Calculated properties

crystal & space group & case & functional & remark & result & measured \\
\hline
Al2BiSbO8 & Cmmm & - & PBE0-1/3 & - & calculated lowest direct band-gap energy E_dir 3.628 eV & - \\
Ni3Sn & I4/mmm & -3% biaxial strain in the (110) plane, other dimensions held & DFT-PBEsol & without LO-TO splitting & highest optical phonon frequency at Γ 300 cm-1 & - \\
tetragonal CaFe2Al3 & P4/mmm & - & hybrid DFT (HSE06) & - & average volume per atom 17 Å³ per atom & - \\
trigonal LiScSSe & P3m1 & - & mBEEF & - & electron band mass 1.17 m_0 & - \\
ZnAl3 & C2/m & - & hybrid DFT (HSE06) & - & average volume per atom 16 Å³ per atom & - \\
tetragonal PbSnS2 & P4/mmm & - & SCAN & - & E_f -0.5 eV/atom & - \\
InAlNSb & P3m1 & - & DFT-PBEsol & without LO-TO splitting & highest optical phonon frequency at Γ 653 cm-1 & - \\
orthorhombic W2TaSi6 & Fmmm & - & LDA (VWN) & - & DOS within ~0.2 eV of EF 0.265 states/eV per atom & - \\
monoclinic Ga2TaNbO8 & P2 & - & r2SCAN+D3(BJ) & doubtful: it includes the strain energy of another functional's geometry & E_f -2.7 eV/atom & - \\
Rb3TlCl4 & I4/mmm & -3% biaxial strain in the (100) plane & DFT-PBEsol & - & calculated lowest direct band-gap energy E_dir 3.534 eV & - \\
rhombohedral NiO & R-3m & -3% [1-100] uniaxial strain & DFT (LDA) & - & calculated energy gap 0.6 eV & unstrained NiO (R-3m): band gap 4.0 eV (powder, O K-edge x-ray emission and absorption) \\
SrZrRh2 & P4/mmm & - & DFT-PBEsol & - & elastic stiffness constant C13 66.23 GPa; elastic stiffness constant C33 163.7 GPa; elastic stiffness constant C44 31.86 GPa; νH 0.330; polycrystalline longitudinal elastic wave velocity vl 4.367 km s⁻¹; vt (polycrystal) 2.200 km s⁻¹ & - \\
rhombohedral YAuO2 & R-3m & - & hybrid DFT (HSE06) & - & calculated lowest direct band-gap energy E_dir 3.669 eV & - \\
triclinic Hf2Nb5VS12 & P1 & - & DFT-PBEsol & doubtful & harmonic mean of the directional hole effective masses 2.068 m_0 & - \\
rhombohedral SrBi2SnO6 & R3 & - & DFT (r2SCAN) & - & average volume per atom 16 Å³ per atom & - \\
tetragonal YAg2 & I4/mmm & - & optB88-vdW & - & lowest optical phonon frequency at Γ (imaginary shown as negative) 100.8 cm-1 & - \\
tetragonal ZrIr2Zn & P4/mmm & under biaxial strain of +1.5% in the (110) plane, other dimensions fixed & DFT (LDA) & - & DOS within ~0.2 eV of EF 0.228 states/eV per atom; mean carrier speed at the Fermi energy 5.776 10⁵ m/s; strain-induced change in total energy 10.35 meV per atom; mean in-plane stress σ∥ (positive = tensile) 7.885 GPa & - \\
tetragonal InBN2 & P-4m2 & +3% [001] uniaxial strain & mBEEF & - & strain-induced change in total energy 9.167 meV per atom; axial stress under uniaxial loading (tensile positive) 10.32 GPa & - \\
tetragonal Na2TlPS4 & I-42m & - & BEEF-vdW & - & average volume per atom 26 Å³ per atom & - \\
Co2SbAsTe2 & P21 & - & hybrid DFT (HSE06) & - & calculated lowest direct band-gap energy E_dir 0.969 eV & - \\
tetragonal Cs2PtF4Cl2 & I4/mmm & - & r2SCAN+SOC & - & average volume per atom 23 Å³ per atom & - \\
monoclinic Cs3Rb5Se4 & Pm & - & HISS+SOC & - & average volume per atom 42 Å³ per atom & - \\
monoclinic NaCu3O2 & P2 & - & hybrid DFT (HSE06) & - & calculated energy gap 2.4 eV & - \\
rhombohedral SrMg2Zn2Ga2 & R-3m & - & PET-OMat-S (machine-learned potential) & - & GH 31.82 GPa; E_VRH 76.82 GPa; elastic stiffness constant C11 104.0 GPa; elastic stiffness constant C12 27.11 GPa; elastic stiffness constant C13 18.61 GPa; elastic stiffness constant C33 67.49 GPa & - \\